Calculated properties

Hf2ZrS6 (R-3), +1.5% biaxial strain in the (0001) plane / PBE0@PBE / calculated band gap: 2.50 eV
Ca1 O6 Pb1 Sn2 (P4mm) / DFT-PBEsol / calculated band gap: 1.32 eV
Cu2H2OS (Pm), +1.6% biaxial strain in the (001) plane / HSEsol / calculated band gap: 1.30 eV
ordered Si0.5Ge0.5 (Pm), +1.6% uniaxial strain parallel to [010] / HSE06@PBE / calculated band gap: 0.68 eV [lab value: Si0.5Ge0.5 (alloy, amorphous): optical gap = 1.45 eV (film, hydrogenated a-Si,Ge:H, about 50 at.% Ge, glow discharge, Tauc plot)]
IrNi3Si8 (P4/mmm) / LDA (VWN) / calculated band gap: 0.00 eV
H1 Li1 O1 (P4/nmm), uniaxial strain ∥ [100]: +1.5%, transverse dimensions constant / GW (G0W0 from PBE) / calculated band gap: 7.43 eV
Ge1 Se1, atomically thin sheet, ε_biax = +3.2% in plane / DFT-PBE / calculated band gap: 1.17 eV
ordered CdSe0.5S0.5 (P-4m2), (001) in-plane biaxial strain of +0.75% / HSEsol / calculated band gap: 1.56 eV
I1 O2 Sb1 Th2 (P4mm), in the Th2AsO2I lattice / HSE03 / calculated band gap: 0.00 eV
BaCr2SnO6 (P4/mmm), on the lattice of BaTi2SnO6 / DFT-PBEsol / calculated band gap: 0.00 eV
RhAl3 (Pm-3m), +2% uniaxial strain along [111], other dimensions held / DFT-PBEsol / calculated band gap: 0.00 eV
Ga5AlP4As2 (Cm) / GW (G0W0 from PBE) / calculated band gap: 2.02 eV
Au1 Cd1 Sn2 (P-6m2), -1.2% uniaxial strain parallel to [11-20] / optB88-vdW / calculated band gap: 0.00 eV
Ba1 O6 Sr1 Zr2 (Amm2) / PBE0@PBE / calculated band gap: 5.87 eV
C1 Nb2 O2 Ta1 (Cm) / DFT-r2SCAN / calculated band gap: 0.00 eV
Ba2 In1 Nb1 O6 (P4/mmm) / HSEsol / calculated band gap: 1.18 eV
10H-SiC (P3m1), under biaxial strain of +3.6% in the (0001) plane, other dimensions fixed / DFT (LDA) / calculated band gap: 1.77 eV [lab value: unstrained SiC (α, P63mc): band gap = 3.03 eV (0 K)]
Au1 Pb4 Pd1 (I422), (001) in-plane biaxial strain of +1.2% / DFT-PBE / calculated band gap: 0.00 eV
Al1 B1 N2 (C2/m) / DFT-HSE06 / calculated band gap: 3.83 eV
C1 Mo1 Si1 W1 (P3m1) / DFT-r2SCAN / calculated band gap: 0.00 eV
wurtzite InP / HSE06@PBE / calculated band gap: 1.13 eV [lab value: InP (P63mc): band gap = 1.42 eV (nanostructure, 300 K, photoluminescence)]
willemite-II Si3N4 (I-43d), -1% uniaxial strain parallel to [001] / PBE0@PBE / calculated band gap: 6.16 eV [lab value: unstrained Si3N4 (amorphous): band gap = 5.0 eV (approximate value)]
Cr1 Hf1 N4 Ti2 (P2/m) / DFT (LDA) / calculated band gap: 0.00 eV
Sc2Ge2Te5 (P-3m1) / PBEsol0 / calculated band gap: 1.67 eV